First-principles data

| formula | symmetry | system | method | electron affinity [eV] | measured |
|---|---|---|---|---|---|
| MgInAlO4 | R3m, rhombohedral | (11-20)-oriented surface, 6.6 Å film | PBE0 | 3.21 | - |
| 1T-HfS2 | - | 2D form, 4 layers | MS2 | 5.27 | - |
| sinoite (Si2N2O) | - | (010)-oriented surface, 11.0 Å film | HSE | 2.91 | - |
| MgHgSe2 | R3m, rhombohedral | (11-20)-oriented surface, 6.4 Å film | r2SCAN+D3(BJ) | 4.10 | - |
| InAlPSb | R3m, rhombohedral | (11-20)-oriented surface, 4.2 Å film | GGA-PBEsol | 3.73 | - |
| CdZnSe2 | Cm, monoclinic | (010)-oriented surface, 4.1 Å film | PBE0@PBE | 2.96 | - |
| monoclinic InSe | C2/m, monoclinic | 2D form, 3 layers | rev-vdW-DF2 | 4.33 | InSe (layered, R3m): electron affinity = 4.45 eV (few layers) |
| B1 MgO | - | (110)-oriented surface, 9.0 Å film | GGA-PBEsol | 2.68 | MgO (Fm-3m): electron affinity = 0.85 eV |